Simulation summary

According to DFT-LDA, half-Heusler hafnium nickel tin (space group F-43m) has a theoretical smallest direct gap of 1.069 eV.

According to vdW-DF2, LaPd (space group Cmcm) has a formation energy from the elements of -0.97 eV/atom. In experiments on it, the formation enthalpy is -150 kJ/mol (298 K, high temperature calorimetry).

At the GGA-PBE level, Rh3Pt (space group P-6m2) shows a density of states within about 0.2 eV of the Fermi energy of 1.924 states/eV per atom and a mean Fermi velocity ⟨vF⟩ of 3.270 10⁵ m/s.

At the GGA-PBEsol level, ordered Mg0.5Zn0.5Te (space group P3m1) (remark: doubtful) shows a volume per atom of 30.6 Å³/atom.

According to GGA-PBEsol, lanthanum monohydride (space group P6_3/mmc) has a volume per atom of 17.2 Å³/atom.

According to r2SCAN meta-GGA, CuTi (space group P4/nmm) (on the lattice of TiAu) has a bulk resistivity × MFP, basal plane of 11.70 10⁻¹⁶ Ω m² and a c-axis resistivity–mean free path product of 23.48 10⁻¹⁶ Ω m².

According to MACE-MPA-0 (machine-learned potential), Nb2CGa MAX phase (space group P63/mmc) has a formation energy from the elements of -0.56 eV/atom.

According to r2SCAN meta-GGA, B2GaN2P (space group P3m1) has a volume per atom of 9.8 Å³/atom.

According to GGA-PBEsol, AlAsNP (space group Pmm2) has a density of states within about 0.2 eV of the Fermi energy of 0.201 states/eV per atom, a mean Fermi velocity ⟨vF⟩ of 6.209 10⁵ m/s, a direction-averaged ωp of 3.965 eV and an orientation-averaged ρλ product of 22.05 10⁻¹⁶ Ω m².

At the GGA-PBEsol level, CaBe2As2 (space group P-3m1) shows a theoretical smallest direct gap of 1.321 eV.

According to GGA-PBEsol, yttrium nickel borocarbide (space group I4/mmm) has a volume per atom of 10.6 Å³/atom.

At the PET-OMAD-S (machine-learned potential) level, AlGaN2 (space group I-42d) shows a G_VRH of 106.7 GPa, an E_VRH of 269.2 GPa, a C11 of 271.7 GPa, a C12 of 145.4 GPa, a C13 of 145.3 GPa and a C33 of 275.2 GPa.

At the PET-MAD-S 1.6 (machine-learned potential) level, Al2GaNSb2 (space group Cm) shows a lowest zone-centre optic mode frequency (negative when imaginary) of 71.91 cm⁻¹.

At the PET-OMAD-S (machine-learned potential) level, niobium arsenide (space group I4_1md) shows a G_VRH of 75.48 GPa, an E_VRH of 194.8 GPa, a C11 of 242.3 GPa, a C12 of 146.3 GPa, a C13 of 110.3 GPa and a C33 of 195.9 GPa.

At the rVV10 level, B2 ScPt (space group Pm-3m) shows a density of states within about 0.2 eV of the Fermi energy of 0.656 states/eV per atom, a direction-averaged ωp of 6.969 eV and an orientation-averaged ρλ product of 7.571 10⁻¹⁶ Ω m².

At the AM05 level, BGaP2 (space group P-4m2) (+1% biaxial strain in the (001) plane) shows a strain energy per atom of 2.064 meV per atom and an average in-plane stress (tensile positive) of 2.152 GPa.

According to GGA-PBEsol, marcasite FeS2 (space group Pnnm) (at 10 GPa) has a first-shell Fe bond distance (max.) of 2.177 Å and a relative volume variation of -4.982 %.

At the DFT-LDA level, rocksalt potassium hydride shows a theoretical energy gap of 3.04 eV.

At the PET-OMAD-S (machine-learned potential) level, ordered Cd0.5Hg0.5S (space group R3m) shows an incompressibility of 60 GPa.

At the GGA-PBEsol level, CsCl-type cobalt aluminide (+2.25% biaxial strain in the (111) plane, other dimensions held) shows an e-ph resistivity at room temperature (I ∥ ab) of 4.464 μΩ cm, a phonon-limited electrical resistivity ρc at room temperature of 4.318 μΩ cm, a λ of 0.069 and a mean free path of electrons at room temperature of 55.90 nm. Measurements on unstrained CoAl (Pm-3m) find a resistivity of 14 μΩ cm (295 K). Measurements on unstrained CoAl (Pm-3m) find a resistivity of 16.6 μΩ cm.

At the GGA-PBEsol level, Hf2Pd (space group I4/mmm) shows a bulk resistivity × MFP, basal plane of 12.13 10⁻¹⁶ Ω m² and a c-axis resistivity–mean free path product of 12.28 10⁻¹⁶ Ω m².

According to PBE+D3, hexagonal zinc sulphide (at 7.5 GPa) has a theoretical energy gap of 2.63 eV. Measurements on ZnS (2H, P63mc) at ambient pressure find a band gap of 3.91 eV (2 K, gap at Gamma).

According to GGA-PBEsol, perovskite-type BLaRh3 (remark: without LO-TO splitting) has a highest-frequency Γ mode without LO–TO splitting of 494 cm⁻¹.

According to GW (G₀W₀@PBE), antifluorite beryllium carbide (at 10 GPa) has a theoretical energy gap of 2.00 eV.